Computed values

Task: estimate the BLYP result for ordered Sn0.1875Ge0.75Si0.0625 (P3m1).
Answer: formation energy per atom 0.1 eV/atom

Task: estimate the HSE06+D3 result for C7H5ClO2 (P2_1).
Answer: atomic volume 11 Å^3/atom
In experiments on it, the volume is 11.10 Å³/atom (298 K, diffraction).

Task: estimate the LAK result for Na2AgBiS4 (I-4).
Answer: calculated band gap 1.0 eV

Task: estimate the PBEsol result for MgGeS3 (Pnma).
Answer: onset of the high-absorption region (α ≥ 10/μm) 1.201 eV, reflectance (589 nm) 39.62 %, index of refraction n for 589 nm light 3.308, extinction coefficient at 589 nm 1.831, index of refraction n for 193 nm light 2.080 and extinction coefficient at 193 nm 2.284

Q: What does LDA give for Ba3RuFe2O9 (P-3m1)?
A: The D(E) averaged from about 0.4 eV below to about 0.4 eV above EF is 0.480 states/eV per atom, the spin polarization around the Fermi energy is 22.08 % and the maximum site-projected spin moment is 2.922 μ_B.

Task: estimate the PBEsol+SOC result for ordered NdIn0.5Ga0.5 (P4/mmm) (in the La2InGa lattice) (remark: doubtful).
Answer: D(E) averaged from about 0.2 eV below to about 0.2 eV above EF 2.831 states/eV per atom

Task: estimate the MACE-MPA-0 (machine-learned potential) result for ordered Mg0.25Hg0.75S (P-43m).
Answer: bulk modulus 50 GPa

Task: estimate the PBEsol result for Cs2PbZn2S4 (C2/m).
Answer: lowest optical-branch frequency at the BZ center (negative for an imaginary mode) 44.12 cm^-1, mean electronic dielectric constant ε∞ 5.829, onset of the high-absorption region (α ≥ 10/μm) 2.961 eV, reflectance (589 nm) 23.63 %, index of refraction n for 589 nm light 2.892 and extinction coefficient at 589 nm 0.024

Q: What does PBEsol give for Lu3GaO (Pm-3m)?
A: The crystal density is 10.97 g/cm3, the average nearest-neighbor distance is 2.448 angstrom, the length of lattice vector a is 4.521 angstrom and the mean Lu-site bond distance (CN = 2) is 2.260 angstrom.

Task: estimate the HSE06 result for Gd2Au2In (P4/mbm).
Answer: D(E) averaged from about 0.2 eV below to about 0.2 eV above EF 0.423 states/eV per atom and maximum site-projected spin moment 7.189 μ_B

Q: What does AK13 give for Ba3VN3 (Cmcm)?
A: The calculated Eg (direct) is 0.873 eV.

Q: What does PBEsol+D3(BJ) give for C34H28N4 (C2/m) (1.5 GPa)?
A: The calculated band gap is 0.9 eV.

Q: What does r2SCAN+D3(BJ)-ATM give for Ga4B2N4AsP (Cm)?
A: The atomic volume is 12 Å^3/atom.

Q: What does HSE06 give for ordered Ba0.25Ca0.75O (Cmmm) (1.5 GPa)?
A: The calculated Eg (direct) is 4.357 eV.

Q: What does HSE06+D3(BJ) give for silver difluoride (Immm) (+4.5% (010) biaxial strain) (remark: doubtful: the run may have ended in a false, metastable or unconverged electronic or spin state)?
A: The D(E) averaged from about 0.2 eV below to about 0.2 eV above EF is 0.151 states/eV per atom and the Fermi-surface average of vF is 8.719 10⁵ m/s.

Task: estimate the PET-OMat-S (machine-learned potential) result for Cu3Au-type Ni3Sn (+1.2% uniaxial deformation along [001]).
Answer: energy relative to the unstrained structure 0.858 meV atom⁻¹ and longitudinal stress in uniaxial tension (+) or compression (−) 1.788 GPa

Task: estimate the GW (G0W0 from PBEsol) result for hcp Fe (P63/mmc).
Answer: calculated band gap 0.0 eV
Measurements on Fe (Im-3m) find a band gap of 0 eV (a metal, no gap).

Q: What does PBEsol give for NbMoCr3C2 (Cm) (-1% uniaxial deformation along [001])?
A: The atomic volume is 11 Å^3/atom.

Task: estimate the PBEsol result for In3Ga2As2Sb3 (Cm).
Answer: atomic volume 30 Å^3/atom

Task: estimate the PBEsol+DMFT result for Mn2Ge (P6_3/mmc) (-3% uniaxial deformation along [0001]).
Answer: largest local d moment surviving at long times in the paramagnet 2.495 μ_B and maximum equal-time d-shell moment 2.921 μ_B

Task: estimate the vdW-DF2 result for Zr6CN5 (C2/m) (-2% uniaxial deformation along [010]).
Answer: D(E) averaged from about 0.4 eV below to about 0.4 eV above EF 0.314 states/eV per atom, energy relative to the unstrained structure 5.528 meV atom⁻¹ and longitudinal stress in uniaxial tension (+) or compression (−) -6.823 GPa

Q: What does HSE06+D3 give for WSSe (P3m1)?
A: The calculated band gap is 1.2 eV.
In the lab, WSSe (R3m) shows an optical gap of 1.77 eV (film, 1 layer, 295 K, micro-photoluminescence peak).

Q: What does r2SCAN+rVV10 give for Ba3SrNi2P2O12 (P-4m2)?
A: The D(E) averaged from about 0.4 eV below to about 0.4 eV above EF is 0.446 states/eV per atom, the spin polarization around the Fermi energy is -65.62 % and the maximum site-projected spin moment is 1.744 μ_B.

Task: estimate the LDA result for Bi2InO4F (C2/m).
Answer: calculated band gap 2.2 eV